* B2 MnPd (space group Pm-3m): SevenNet-0 (machine-learned potential) average volume per atom 15 Å³/atom [experimental value: volume = 15.63 Å³/atom (diffraction)]